DFT results

crystal & symmetry & system & method & remark & result & experiment \\
\hline
intermetallic YFe$_{6}$Ga$_{6}$ & Immm & - & HSE06 & - & density of states within about 0.4 eV of the Fermi energy 0.335 states/eV per atom; spin polarization near the Fermi level -15.26 %; max. atomic spin moment m$_{s}$ 2.879 Bohr magnetons & YFe6Ga6 (alloy, I4/mmm): ordered moment 1.68 μB (for Fe, 15 K, neutron powder diffraction) \\
Sc$_{2}$GeSe & R-3m & neutral boron at an interstitial site, periodic cell with 28 atoms & r2SCAN & - & density of states within about 0.4 eV of the Fermi energy 0.235 states/eV per atom & - \\
G-phase MnAl$_{12}$ & - & zinc dopant on a manganese site, sublattice concentration 1/4 & PBEsol & - & density of states within about 0.4 eV of the Fermi energy 0.362 states/eV per atom & - \\
intermetallic NbNi$_{2}$Al & P6$_{3}$/mmc & - & LDA & - & density of states within about 0.4 eV of the Fermi energy 0.569 states/eV per atom & - \\
Ca$_{2}$YCu$_{4}$Ge$_{4}$ (calcium yttrium copper germanide) & C2/m & hafnium dopant on a calcium site, sublattice concentration 1/6 & WC & - & density of states within about 0.4 eV of the Fermi energy 0.358 states/eV per atom & - \\
Hf$_{2}$Zr$_{2}$NbS$_{10}$ (hafnium zirconium niobium sulfide) & P-3m1 & neutral sulfur-on-zirconium antisite, periodic cell with 45 atoms & HSEsol & - & density of states within about 0.4 eV of the Fermi energy 0.166 states/eV per atom & - \\
intermetallic Zn$_{2}$Al$_{3}$ & P-3m1 & gallium dopant on an aluminum site (next to 6 Al and 6 Zn), sublattice concentration 1/21 & HSE06 & - & density of states within about 0.4 eV of the Fermi energy 0.304 states/eV per atom & - \\
intermetallic NbRu$_{3}$Ni$_{2}$Al$_{4}$ & Amm2 & neutral niobium monovacancy, periodic cell with 40 atoms & HSEsol & - & density of states within about 0.4 eV of the Fermi energy 0.217 states/eV per atom & - \\
Ba2SrMgO & P4/mmm & Ca substituting for Ba, 1 in 12 & r2SCAN & - & density of states within about 0.4 eV of the Fermi energy 0.728 states/eV per atom & - \\
SrRu2GeP & I4mm & neutral Ge interstitial, 25-atom cell & TM & - & density of states within about 0.4 eV of the Fermi energy 0.360 states/eV per atom & - \\
intermetallic HfNi$_{6}$Zn & P-6m2 & - & PBEsol & - & density of states within about 0.4 eV of the Fermi energy 1.079 states/eV per atom; spin polarization near the Fermi level -7.06 %; G$_{H}$ 63.13 GPa; Young's modulus (Voigt–Reuss–Hill average) 170.9 GPa; elastic constant C$_{11}$ 276.2 GPa; elastic constant C$_{12}$ 164.2 GPa & - \\
intermetallic Fe$_{3}$Co$_{3}$NiPt & C2/m & - & AM05 & - & density of states within about 0.4 eV of the Fermi energy 1.074 states/eV per atom; spin polarization near the Fermi level -38.49 %; max. atomic spin moment m$_{s}$ 2.619 Bohr magnetons & - \\
SrIr$_{2}$Si$_{2}$ (strontium iridium silicide) & I4/mmm & - & HSE06 & - & density of states within about 0.4 eV of the Fermi energy 0.221 states/eV per atom & - \\
VZn2Ga & P4/mmm & - & BEEF-vdW & - & density of states within about 0.4 eV of the Fermi energy 0.431 states/eV per atom; G$_{H}$ 73.18 GPa; Young's modulus (Voigt–Reuss–Hill average) 180.6 GPa; elastic constant C$_{11}$ 199.8 GPa; elastic constant C$_{12}$ 77.01 GPa; elastic constant C$_{13}$ 66.92 GPa & - \\
intermetallic Ta$_{4}$Co$_{3}$Ru$_{5}$Al$_{4}$ & P-43m & - & LDA & - & density of states within about 0.4 eV of the Fermi energy 0.575 states/eV per atom; spin polarization near the Fermi level 10.36 %; max. atomic spin moment m$_{s}$ 0.423 Bohr magnetons & - \\
CuAl3 & P-3m1 & - & r2SCAN & - & density of states within about 0.4 eV of the Fermi energy 0.335 states/eV per atom & - \\
YPdZnGe2 & I-4m2 & - & LDA & - & density of states within about 0.4 eV of the Fermi energy 0.230 states/eV per atom & - \\
intermetallic Mo$_{6}$PtAg & Pm-3 & neutral platinum monovacancy, periodic cell with 32 atoms & r2SCAN & - & density of states within about 0.4 eV of the Fermi energy 0.863 states/eV per atom & - \\
intermetallic La$_{2}$Pt$_{3}$InGa$_{4}$ & C222 & lead dopant on a gallium site (site 1 of 3), sublattice concentration 1/12 & r2SCAN+rVV10 & - & density of states within about 0.4 eV of the Fermi energy 0.489 states/eV per atom & - \\
Au & - & substitutional arsenic, sublattice concentration 1/27 & PBEsol & - & density of states within about 0.4 eV of the Fermi energy 0.279 states/eV per atom & - \\
Ti4Ag3 & I4/mmm & Hf substituting for Ti (site 1 of 2), 1 in 20 & r2SCAN & - & density of states within about 0.4 eV of the Fermi energy 0.597 states/eV per atom & - \\
VCr2Mn & F-43m & - & MS-B86bl & doubtful & density of states within about 0.4 eV of the Fermi energy 0.353 states/eV per atom; spin polarization near the Fermi level 25.71 %; max. atomic spin moment m$_{s}$ 2.666 Bohr magnetons & - \\
Zn$_{3}$In$_{2}$Ge$_{3}$N$_{8}$ & Cmm2 & neutral zinc monovacancy (2-fold site), periodic cell with 32 atoms & r2SCAN & doubtful: the cell, or its vacuum, may be too small for this result & density of states within about 0.4 eV of the Fermi energy 0.063 states/eV per atom & - \\
AgCu2GaS4 & Pmn21 & neutral Ag-on-Ga antisite, 32-atom cell & PBEsol & - & density of states within about 0.4 eV of the Fermi energy 0.645 states/eV per atom & - \\